Calculated properties

trigonal InAl₂As₃ (indium aluminum arsenide) [P3m1, No. 156], [0001] axis strained uniaxially by +1.6%
functional: PBE0
computed electronic band gap: 2.17 eV

tetragonal ZrO₂
functional: PBEsol
computed electronic band gap: 3.96 eV
experimental value: band gap = 5.8 eV (tetragonal)

trigonal intermetallic Fe₂Pt [P3̄m1, No. 164]
functional: LDA (VWN)
computed electronic band gap: 0.00 eV

1T-HfS₂ [P3̄m1, No. 164]
functional: r2SCAN
computed electronic band gap: 0.93 eV
experimental value: band gap = 1.9 eV

trigonal SnGePb₄ [P3m1, No. 156]
functional: r2SCAN
computed electronic band gap: 0.00 eV

rhombohedral Li₂TaNbO₆ (lithium tantalum niobium oxide) [R3, No. 146], +2.4% biaxial strain parallel to (0001)
functional: LAK
computed electronic band gap: 4.06 eV

hexagonal Sn₃Ge₃N₈ [P6̄, No. 174], +1% biaxial strain parallel to (0001)
functional: HSE06@PBE
computed electronic band gap: 1.58 eV

Ti3MoSi4 [Pm], +1% uniaxial strain along [010]
functional: PBE
computed electronic band gap: 0.00 eV

HfSe₂ (hafnium selenide), two-dimensional crystal
functional: HSE06@PBE
computed electronic band gap: 1.45 eV

cubic intermetallic Mo₃Ir [Pm3̄n, No. 223], ε_biax = +2.4% in the (001) plane, all other strains zero
functional: r2SCAN
computed electronic band gap: 0.00 eV
experimental value: unstrained Mo3Ir (Pm-3n): band gap = 0 eV (a metal, no gap)

trigonal Mg₃Hg₃Se₂Te₄ [P3m1, No. 156], at the lattice parameters of Cd₃Hg₃Se₂Te₄
functional: PBEsol
remark: doubtful: the gap is so narrow that the bands may be crossed or inverted
computed electronic band gap: 0.06 eV

La5YO9 [R3]
functional: LDA
computed electronic band gap: 3.83 eV

Zn6S3SeTe2 [P3m1]
functional: AM05
computed electronic band gap: 0.18 eV

orthorhombic Ag₃PS₄ [Pmn2₁, No. 31]
functional: HSE06@PBE
computed electronic band gap: 2.27 eV
experimental value: band gap = 2.43 eV (powder, diffuse reflectance)

orthorhombic BaSrHfTiO₆ [Pmmm, No. 47]
functional: HSE06
computed electronic band gap: 3.93 eV

layered hexagonal AlN [P63/mmc]
functional: PBE0@PBE
computed electronic band gap: 5.33 eV
experimental value: AlN (phase not stated): band gap = 6.08 eV (2 K, strain-free, from free exciton energies)